* InGaAl4N3P3 in Cm, +3% uniaxial strain along [100]: HSE06 calculated band gap 0.79 eV
* W2AuPd3 in #25: HSE06 calculated band gap 0.00 eV
* MoRh2 in P63/mmc: N12 calculated band gap 0.00 eV [lab value: band gap = 0 eV (ε, hexagonal, a metal, no gap)]
* CuAl4Si in #166, lattice fixed to that of PtAl4Si: SCAN calculated band gap 0.00 eV
* GaTiO in #129: r2SCAN calculated band gap 0.00 eV
* Mg2TeS in #8: HSE06 calculated band gap 2.80 eV
* CsRbCd2As2 in #99: r2SCAN calculated band gap 0.60 eV
* monoclinic wolframite ScNbO4: GW (G0W0@PBEsol) calculated band gap 5.27 eV [lab value: band gap = 4.8 eV (monoclinic wolframite-type, powder, UV-vis diffuse reflectance)]